Computed values

We ran MACE-MPA-0 (machine-learned potential) on tetragonal ZrNb2N3 (I4/mmm) and found that its volume is 11.5 Å³ per atom.
We ran LDA on tetragonal perovskite PbTiO3 and found that its calculated band gap is 1.65 eV.
When monoclinic ordered PdNiSi0.5Ge1.5 (Pm) is calculated with PBEsol, the lattice parameter a is 5.477 Å, the unit-cell edge length b is 3.458 Å, the c lattice constant is 5.981 Å, the crystal density is 8.447 g/cm^3, the average nearest-neighbor distance ⟨d_NN⟩ is 2.374 Å and the β (conventional cell) is 90.21 degrees.
When CuAu-ordered Al0.5Ga0.5N (P-4m2) is calculated with PBEsol, the static dielectric constant κ is 9.3.
When orthorhombic HfWCo (Fmmm) (+0.75% biaxial strain in the (100) plane) is calculated with PBEsol, the d_max from Co to its first coordination shell is 2.615 Å and the lattice strain perpendicular to the (100) planes is -0.651 %.
When hexagonal-diamond Ge (P6_3/mmc) is calculated with PBE, the lowest optical phonon frequency at Γ (imaginary shown as negative) is 52.13 cm^-1.
When hexagonal Pt6GeSi2 (P-6) is calculated with PBEsol, the density of electronic states g(E) within roughly 0.2 eV on either side of the Fermi level is 0.203 states/eV per atom.
We ran PBE+D3(BJ) on trigonal ordered PtMoSe2.5Te1.5 (P3m1) and found that its calculated band gap is 0.00 eV.
We ran LDA on tetragonal MnFeCo6 (P4/mmm) and found that its magnetic moment is 0.66 μ_B/atom.
When Al3As2Sb (P3m1) is calculated with LDA (remark: doubtful), the electron effective mass m* is 0.34 m₀.
When tetragonal ordered W0.75Mo0.25O3 (P4/mmm) is calculated with PBEsol, the calculated band gap is 0.20 eV.
We ran r2SCAN on rhombohedral MgSiO3 (R32) and found that its electron effective mass m* is 0.38 m₀.
We ran LDA on KYIn2As2 (Pmm2) (at 3 GPa) and found that its density of electronic states g(E) within roughly 0.2 eV on either side of the Fermi level is 0.390 states/eV per atom.
We ran SCAN on trigonal Ga5AlAs6 (P31m) and found that its electron effective mass m* is 0.06 m₀.
When tetragonal Sb2OSe2 (P4/nmm) is calculated with LDA, the lowest optical phonon frequency at Γ (imaginary shown as negative) is -55.80 cm^-1.
When CdIn2Se4 (Ama2) is calculated with PBE, the crystal density is 5.112 g/cm^3, the average nearest-neighbor distance ⟨d_NN⟩ is 2.624 Å, the lattice parameter a is 8.492 Å, the unit-cell edge length b is 8.484 Å and the c lattice constant is 11.87 Å. In experiments on CdIn2Se4 (P-42m), the density is 5.54 g/cm³ (direct experimental density, not x-ray).
We ran PBEsol+U on rhombohedral ordered NiHf0.5Ti0.5O3 (R3) and found that its magnetic moment is 0.40 μ_B/atom.
We ran PBE0@PBE on 2H-WTe2 (P6_3/mmc) (+0.75% biaxial strain in the (0001) plane) and found that its calculated band gap is 1.79 eV. When WTe2 (1T' monolayer, Pmn21) is measured, the band gap is 0.06 eV (monolayer, film, doped, ARPES).
We ran PBE on tetragonal Sr2TiNbO6 (P4/mmm) (-2% biaxial strain in the (001) plane) and found that its density of electronic states g(E) within roughly 0.2 eV on either side of the Fermi level is 0.194 states/eV per atom, its strain energy is 13.14 meV/atom and its half-trace of the in-plane stress tensor (compression negative) is -8.441 GPa.
When NiV2O6 (P-1) is calculated with vdW-DF-C09 (remark: doubtful: it includes the strain energy of another functional's geometry), the formation energy per atom is -2.22 eV/atom.
We ran PBE0@PBE on phenacite-type Ge3N4 (+2% biaxial strain in the (0001) plane) and found that its calculated smallest direct gap is 3.357 eV.
We ran MACE-MPA-0 (machine-learned potential) on orthorhombic PbRuO3Se (Amm2) and found that its volume is 17.0 Å³ per atom.
When tetragonal ordered Hf0.5Zr0.5Se2 (I-4m2) (+3% uniaxial strain along [001], other dimensions held) is calculated with PET-OMat-S+D3(BJ) (machine-learned potential), the strain energy is 2.917 meV/atom and the uniaxial stress (tension positive) is 1.238 GPa.
When rhombohedral ordered Zr0.2Ti0.4Hf0.4N (R3m) is calculated with PET-MAD-S 1.6 (machine-learned potential), the formation energy per atom is -1.93 eV/atom.
We ran HSE06 on monoclinic ordered ZnTe0.25Se0.25S0.5 (Cm) and found that its calculated band gap is 1.96 eV.
We ran PBE on tetragonal CrMoO6 (P4mm) (on the lattice of WMoO6) (remark: doubtful) and found that its average nearest-neighbor distance ⟨d_NN⟩ is 1.749 Å and its ⟨d⟩ from the Cr site to its 5 NNs is 1.800 Å.
When hexagonal NbWS4 (P-6m2) is calculated with GFN1-xTB (tight binding) (remark: without LO-TO splitting), the top zone-centre optical mode is 434 cm^-1.
When bct Sn (I4/mmm) is calculated with PBEsol, the volume is 26.4 Å³ per atom. In experiments on it, the volume is 29.51 Å³/atom (diffraction).
We ran PBE0 on triclinic CdV2P4O14 (P-1) and found that its largest atomic spin magnetic moment is 1.881 Bohr magnetons.
We ran LDA on orthorhombic MoAl (Cmmm) and found that its density of electronic states g(E) within roughly 0.2 eV on either side of the Fermi level is 0.547 states/eV per atom and its Fermi velocity averaged over the Fermi surface is 6.296 10⁵ m/s.
We ran GW (G0W0 from PBE) on B1 CsCl (-1% uniaxial strain along [110]) and found that its calculated smallest direct gap is 7.609 eV. Experimentally, unstrained CsCl (Pm-3m) has a band gap of 8.3 eV.
When orthorhombic GaTa (Cmmm) (+3% uniaxial strain along [010]) is calculated with MACE-MPA-0 (machine-learned potential), the strain energy is 2.660 meV/atom and the uniaxial stress (tension positive) is 1.951 GPa.